| formula | space group | experiment | functional | formation energy [eV/atom] |
|---|---|---|---|---|
| InIrSe | Pmn2_1 | - | PBE | -0.22 |
| Cs2AuSb | Cmcm | - | r2SCAN+rVV10 | -0.62 |
| Tl2BaTiSe4 | I-42m | - | r2SCAN | -1.26 |
| In2O3 | P-3m1 | In2O3 (Ia-3): formation enthalpy = -925.8 kJ/mol (298 K, Kubaschewski thermochemical tables) | HSE06 | -1.45 |
| NaScF3 | Cmcm | - | r2SCAN+rVV10 | -3.38 |
| Pt3HgTl2 | P6/mmm | - | r2SCAN | -0.14 |
| AlHf4N3 | P6_3/mmc | - | r2SCAN | -1.54 |
| Pd2GaSb | P-6m2 | - | LDA | -0.47 |
| Tl2CO3 | C2/m | Tl2CO3 (monoclinic, C2/m): formation enthalpy = -699 kJ/mol (298 K) | HSE06 | -1.15 |
| CdHfCl6 | P-31c | - | HSE06+D3 | -1.78 |
| Na2LiSbSe3 | Pna2_1 | - | r2SCAN+rVV10 | -0.97 |
| Hg3(BO3)2 | R-3c | - | r2SCAN | -1.42 |
| BiInS2Cl2 | P2_1/m | - | optB86b-vdW | -0.84 |
| YCo2Al2C | P4/mmm | - | r2SCAN | -0.29 |
| Mg2ZnGa2 | Fdd2 | - | PBEsol | -0.10 |
| LiGaAl | Cmmm | - | PBEsol | -0.19 |
| Ca6Ge2Se3S5 | Pm | - | HSE06 | -1.75 |
| Nb2MoTe2 | I4/mmm | - | vdW-DF-cx | -0.26 |
| YThCCl2 | P3m1 | - | r2SCAN+rVV10 | -1.74 |
| CuPSe3 | P-31m | - | PBEsol | -0.08 |
| In2Sb | I4/mmm | - | LDA | 0.00 |
| Ba2IrB | Cmce | - | r2SCAN | -0.35 |
| NaAgAl2Cl8 | I-4 | - | r2SCAN+rVV10 | -1.70 |
| MgTiNi2Sb2 | I-42d | - | r2SCAN+rVV10 | -0.62 |